ScAlSn (space group Cmcm) by r²SCAN → unscreened Drude plasma frequency ħω_p 4.07 eV, smallest principal value of unscreened ħω_p 3.75 eV, lowest plasmon energy ħω_pl 14.63 eV, opaque-surface solar absorptance α_sol 42 %, T_vis of a 10 nm film 21 %, bandwidth of hyperbolic dispersion 0.00 eV
CoMnMo (space group Imma) by r²SCAN → unscreened Drude plasma frequency ħω_p 3.47 eV, smallest principal value of unscreened ħω_p 3.37 eV, lowest plasmon energy ħω_pl 9.99 eV, opaque-surface solar absorptance α_sol 36 %, T_vis of a 10 nm film 11 %, bandwidth of hyperbolic dispersion 0.00 eV
NbSbSc (space group I4/mmm) by r²SCAN → unscreened Drude plasma frequency ħω_p 3.48 eV, smallest principal value of unscreened ħω_p 3.25 eV, lowest plasmon energy ħω_pl 17.45 eV, localized surface plasmon resonance quality factor −ε1/ε2 at 633 nm 0.12, opaque-surface solar absorptance α_sol 46 %, T_vis of a 10 nm film 29 %
LaAlSi (space group I-4m2) by r²SCAN → unscreened Drude plasma frequency ħω_p 1.94 eV, smallest principal value of unscreened ħω_p 1.82 eV, lowest plasmon energy ħω_pl 13.88 eV, localized surface plasmon resonance quality factor −ε1/ε2 at 633 nm 0.01, opaque-surface solar absorptance α_sol 46 %, T_vis of a 10 nm film 30 %; vs experiment: LaAlSi (I41md): plasma energy = 1.49 eV (single crystal, 295 K, infrared reflectivity)
Pd5Si (space group C2/m) by r²SCAN → unscreened Drude plasma frequency ħω_p 5.48 eV, smallest principal value of unscreened ħω_p 4.89 eV, localized surface plasmon resonance quality factor −ε1/ε2 at 633 nm 0.43, opaque-surface solar absorptance α_sol 36 %, T_vis of a 10 nm film 28 %, bandwidth of hyperbolic dispersion 0.00 eV
L12 NbRu3 (space group Pm-3m) by r²SCAN → unscreened Drude plasma frequency ħω_p 8.07 eV, lowest plasmon energy ħω_pl 10.27 eV, localized surface plasmon resonance quality factor −ε1/ε2 at 633 nm 0.02, opaque-surface solar absorptance α_sol 28 %, T_vis of a 10 nm film 12 %, absorptive part ε2 of the interband dielectric function averaged from 800 to 2500 nm 52
Ge3RhV12 (space group Pmmm) by r²SCAN → unscreened Drude plasma frequency ħω_p 2.31 eV, smallest principal value of unscreened ħω_p 2.10 eV, lowest plasmon energy ħω_pl 20.15 eV, localized surface plasmon resonance quality factor −ε1/ε2 at 633 nm 0.18, opaque-surface solar absorptance α_sol 35 %, T_vis of a 10 nm film 15 %
Eu2O7Ta2 (space group Cmcm) by r²SCAN → unscreened Drude plasma frequency ħω_p 0.92 eV, smallest principal value of unscreened ħω_p 0.15 eV, lowest plasmon energy ħω_pl 13.89 eV, opaque-surface solar absorptance α_sol 85 %, T_vis of a 10 nm film 85 %, bandwidth of hyperbolic dispersion 0.11 eV